| Crystal | Space group | Case | experiment | Functional | Result |
|---|---|---|---|---|---|
| monoclinic Pb$_6$SSe$_3$Te$_2$ | Pm | +3% uniaxial strain along [001] | - | DFT (PBEsol) | lattice constant a 7.498 Å; unit-cell parameter b 4.327 Å; unit-cell parameter c 11.03 Å; calculated density 8.201 g/cm^3; mean distance to the closest neighbouring atom 3.047 Å; shortest center-to-vertex distance in the Se coordination polyhedron 3.040 Å |
| tetragonal barium zirconium telluride (Ba$_2$ZrTe$_4$) | I4/mmm | - | - | DFT (PBEsol) | lattice constant a 5.504 Å; unit-cell parameter c 17.29 Å; calculated density 5.557 g/cm^3; mean distance to the closest neighbouring atom 2.966 Å; shortest center-to-vertex distance in the Zr coordination polyhedron 2.752 Å; maximum first-shell bond length around zirconium 2.902 Å |
| CdAgPO4 | Cmcm | - | - | DFT (PBEsol) | lattice constant a 5.567 Å; unit-cell parameter b 9.044 Å; unit-cell parameter c 6.876 Å; calculated density 6.049 g/cm^3; mean distance to the closest neighbouring atom 1.757 Å; shortest center-to-vertex distance in the P coordination polyhedron 1.541 Å |
| orthorhombic Tl$_2$Ga$_2$SeTe$_3$ | Pmm2 | at 4.5 GPa | - | DFT (PBEsol) | lattice constant a 3.975 Å; unit-cell parameter b 5.853 Å; unit-cell parameter c 8.476 Å; calculated density 8.504 g/cm^3; mean distance to the closest neighbouring atom 2.776 Å |
| ilmenite NaSbO3 | R-3 | -1.2% biaxial strain in the (0001) plane | unstrained NaSbO3 (R-3): a = 5.301, c = 15.932 Å (X-ray diffraction); unstrained NaSbO3 (brizziite, R-3): density 4.95 g/cm³ (calculated from X-ray cell) | DFT (PBE) | lattice constant a 5.320 Å; unit-cell parameter c 16.37 Å; calculated density 4.786 g/cm^3; mean distance to the closest neighbouring atom 2.070 Å; shortest center-to-vertex distance in the Sb coordination polyhedron 2.005 Å; maximum first-shell bond length around antimony 2.035 Å |
| tetragonal Ru-Pt compound RuPt | P4/mmm | -0.8% biaxial strain in the (001) plane | - | r2SCAN meta-GGA | lattice constant a 2.693 Å; unit-cell parameter c 3.941 Å; calculated density 17.21 g/cm^3; mean distance to the closest neighbouring atom 2.693 Å; shortest center-to-vertex distance in the Pt coordination polyhedron 2.693 Å; maximum first-shell bond length around platinum 2.740 Å |
| monoclinic tungsten titanium tin sulfide (WTi$_2$SnS$_8$) | C2/m | -1% uniaxial strain along [001] | - | DFT (PBE) | lattice constant a 11.75 Å; unit-cell parameter b 6.929 Å; unit-cell parameter c 7.373 Å; calculated density 4.264 g/cm^3; mean distance to the closest neighbouring atom 2.436 Å; shortest center-to-vertex distance in the Ti coordination polyhedron 2.427 Å |
| tetragonal niobium vanadium silicide (NbV$_4$Si$_3$) | I4/mcm | +1.2% biaxial strain in the (001) plane | - | r2SCAN meta-GGA | lattice constant a 9.611 Å; unit-cell parameter c 4.785 Å; calculated density 5.724 g/cm^3; mean distance to the closest neighbouring atom 2.470 Å; shortest center-to-vertex distance in the V coordination polyhedron 2.496 Å; maximum first-shell bond length around vanadium 3.147 Å |
| rhombohedral lanthanum aluminum hydride (LaAlH$_6$) | R$\bar{3}$m | +1% biaxial strain in the (0001) plane | unstrained LaAlH6 (R-3m): a = 6.527, c = 6.321 Å (powder, diffraction refinement) | DFT (PBEsol) | lattice constant a 6.499 Å; unit-cell parameter c 6.239 Å; calculated density 3.753 g/cm^3; mean distance to the closest neighbouring atom 1.824 Å; shortest center-to-vertex distance in the La coordination polyhedron 2.411 Å; maximum first-shell bond length around lanthanum 2.416 Å |
| monoclinic WGePbO$_6$ | P2 | at 2 GPa | - | DFT (PBEsol) | lattice constant a 5.938 Å; unit-cell parameter b 4.624 Å; unit-cell parameter c 5.901 Å; calculated density 5.971 g/cm^3; mean distance to the closest neighbouring atom 1.795 Å; shortest center-to-vertex distance in the O coordination polyhedron 1.689 Å |
| hexagonal HfCo$_6$Ge$_3$Si$_3$ | P$\bar{6}$m2 | at 6 GPa | - | r2SCAN meta-GGA | lattice constant a 4.873 Å; unit-cell parameter c 7.555 Å; calculated density 8.917 g/cm^3; mean distance to the closest neighbouring atom 2.360 Å; average Hf-site bond length (20 nearest neighbors) 2.965 Å |
| beta-quartz SiO$_2$ | - | +1% biaxial strain in the (0001) plane | unstrained SiO2 (β-quartz, P6222): a = 4.999, c = 5.459 Å, density 2.53 g/cm³ (high-temperature phase) | DFT (PBE) | lattice constant a 5.158 Å; unit-cell parameter c 5.521 Å; calculated density 2.353 g/cm^3; mean distance to the closest neighbouring atom 1.626 Å; shortest center-to-vertex distance in the O coordination polyhedron 1.626 Å; maximum first-shell bond length around oxygen 1.626 Å |
| rhombohedral Sn$_2$Si$_3$CGe$_4$ | R3m | - | - | DFT (PBEsol) | lattice constant a 3.917 Å; unit-cell parameter c 48.90 Å; calculated density 4.785 g/cm^3; mean distance to the closest neighbouring atom 2.370 Å |
| TiHfCN | R-3m | +1% uniaxial strain along [11-20] | - | DFT (PBEsol) | lattice constant a 3.133 Å; unit-cell parameter c 30.37 Å; calculated density 9.685 g/cm^3; mean distance to the closest neighbouring atom 2.181 Å; shortest center-to-vertex distance in the C coordination polyhedron 2.181 Å; maximum first-shell bond length around carbon 2.232 Å |
| orthorhombic TlInAsBr | Fmmm | +1% biaxial strain in the (100) plane | - | DFT (PBEsol) | lattice constant a 7.009 Å; unit-cell parameter b 10.94 Å; unit-cell parameter c 11.76 Å; calculated density 6.986 g/cm^3; mean distance to the closest neighbouring atom 2.851 Å; shortest center-to-vertex distance in the As coordination polyhedron 2.647 Å |
| orthorhombic AlGaPAs | Pmm2 | - | - | DFT (PBEsol) | lattice constant a 3.933 Å; unit-cell parameter b 3.935 Å; unit-cell parameter c 5.562 Å; calculated density 3.908 g/cm^3; mean distance to the closest neighbouring atom 2.395 Å |